crystal, symmetry, case, method, theoretical E_g [eV], experimental value
LiScS₂, "R3̄m, no. 166", -, DFT-r2SCAN, 1.87, -
MgCd3Te4, P-43m, -, DFT-HSE06, 2.01, -
Rb₂Cu₉S₆, "Pm, no. 6", nonmagnetic calculation, DFT-r2SCAN, 0.00, -
SrAlSi, "P6̄m2, no. 187", -, r2SCAN+rVV10, 0.00, "SrAlSi (phase not stated): band gap 0 eV (a metal, no gap)"
cadmium uranate, "R3̄m, no. 166", -, DFT-r2SCAN, 2.26, -
GeOF₂, "P2₁/c, no. 14", -, DFT-HSE06, 5.40, -
RbOH, Cmc21, -, DFT-HSE06, 5.32, -
ZnBeS₂, "P3m1, no. 156", -, r2SCAN+rVV10, 3.51, -
RbInO, "C2/m, no. 12", -, DFT-HSE06, 1.17, -
cubic Laves phase Au₂Bi, -, -, DFT-PBE, 0.00, "band gap 0 eV (a metal, no gap)"
RbLuBeF₆, "P2₁/m, no. 11", -, DFT-r2SCAN, 7.88, -
strontium bromide iodide, "Pnma, no. 62", -, vdW-DF3-opt2, 3.48, optical gap 5.7 eV (78 K)
Lu2MgNiCd, P4mm, -, DFT-r2SCAN, 0.00, -
monazite-type bismuth phosphate, -, -, G0W0 with spin-orbit coupling, 5.33, "band gap 3.87 eV (powder, diffuse reflectance)"
cesium auride, "Fm3̄m, no. 225", -, DFT-HSE06, 2.50, "CsAu (Pm-3m): optical gap 2.5 eV (strong excitonic absorption threshold, weaker absorption at lower energies, optical absorption)"
Li₂Cu₂SiS₄, "Pnma, no. 62", -, DFT-HSE06, 3.50, -